Simulation summary

compound & symmetry & theory & formation energy [eV atom⁻¹] & experiment \\
\hline
As3SY4 & I4/mmm, #139 & r2SCAN+rVV10 & -2.0 & - \\
Au3BaBi3 & Pmmn, #59 & r²SCAN & -0.4 & - \\
Ag2GeHgS4 & Pc, #7 & r²SCAN & -0.3 & - \\
L21 AlCo2Mn & - & r²SCAN & -0.4 & AlCo2Mn (alloy, Pm-3m): formation enthalpy -110.4 kJ/mol (298 K, high-temperature direct synthesis calorimetry) \\